First-principles data

Crystal  Space group  System  Functional  Remark  Result  expt.
CdI2-type cobalt dibromide  -  geometry from r2SCAN+U with rVV10 dispersion  B3LYP  it relaxed far from the starting structure  calculated least direct gap 3.40 eV  CoBr2 (P-3m1): band gap = 3.0 eV (film, 1 layer, scanning tunnelling spectroscopy)
hexagonal perovskite Ba<sub>5</sub>Ta<sub>4</sub>O<sub>15</sub>  -  geometry: r2SCAN  r2SCAN with independent particles and HSE06's gap, at long wavelengths  -  refractive index 2.06; birefringence 0.0791  -
cristobalite-type BPO4  I-4  -  PBE0  of the electrons alone, at long wavelengths  refractive index 1.57; birefringence 0.00442  refractive index = 1.597 (high-cristobalite type, at 589 nm, mean index), size of the birefringence = 0.0056 (at 589 nm)
hexagonal cerous oxide  -  -  HSE06+D3  -  formation energy -3.65 eV/atom  formation enthalpy = -1796.2 kJ/mol (298 K)